Benchmark for BaNb7O9 (P4/mmm)

Lattice constant a
- calculated, r2SCAN: 4.201 Å
- measured: 4.195 Å (diffraction)

Volume
- calculated, HSE06: 12.75 Å³/atom
- calculated, PBE: 13.1 Å³/atom
- calculated, PBEsol: 12.67 Å³/atom
- calculated, PET-OMAD-S (machine-learned potential): 12.7 Å³/atom
- calculated, r2SCAN: 12.92 Å³/atom
- measured: 12.86 Å³/atom (diffraction)

Lattice constant c
- calculated, r2SCAN: 12.44 Å
- measured: 12.426 Å (X-ray diffraction)